Calculated properties

compound	symmetry	experiment	functional	remark	result
orthorhombic Ba2SiO4	Pnma, No. 62	-	HSE06 hybrid DFT	-	calculated least direct gap 6.42 eV
NaCl-type KBr	-	band gap 7.4 eV, density 2.75 g/cm³ (NaCl type, 293 K, X-ray)	HSE06 hybrid DFT	-	calculated least direct gap 5.52 eV; density 2.67 g/cm³
CsI3O2	R-3m	-	HSE06 hybrid DFT	-	calculated least direct gap 1.59 eV
Bi2Ba3Na3Sb	P-62m, No. 189	-	HSE06 hybrid DFT	-	calculated least direct gap 1.17 eV
ordered Sr0.5Ca0.5O2	I41/amd, No. 141	-	HSE06 hybrid DFT	-	calculated least direct gap 4.68 eV; density 4.06 g/cm³
CuBa2LiP2	Pnma, No. 62	-	HSE06 hybrid DFT	-	calculated least direct gap 0.92 eV
Ga4ZnP4S	Imm2, No. 44	-	HSE06 hybrid DFT	-	calculated least direct gap 2.57 eV
Ga2Se3	R3m	Ga2Se3 (α, sphalerite, F-43m): smallest direct gap 2.1 eV	HSE06 hybrid DFT	-	calculated least direct gap 1.96 eV
CsICl2	R-3m, No. 166	-	HSE06 hybrid DFT	-	calculated least direct gap 3.58 eV
MgH2	I41/amd	-	HSE06 hybrid DFT	-	calculated least direct gap 5.80 eV
CrZnF8	R-3, No. 148	-	HSE06 hybrid DFT	-	calculated least direct gap 1.47 eV
CsZn2BO3F2	R32, No. 155	-	r2SCAN meta-GGA	-	calculated least direct gap 4.55 eV
löllingite (FeAs2)	-	-	HSE06 hybrid DFT	-	calculated least direct gap 1.74 eV
BaIBr	Pnma	optical gap 5.35 eV (exciton peak in VUV luminescence excitation spectrum)	HSE06 hybrid DFT	-	calculated least direct gap 4.44 eV
M-fergusonite NbTbO4	-	-	HSE06 hybrid DFT	4f levels left out	calculated least direct gap 5.38 eV
PbB2O3F2	P31m, No. 157	-	r2SCAN meta-GGA	-	calculated least direct gap 6.02 eV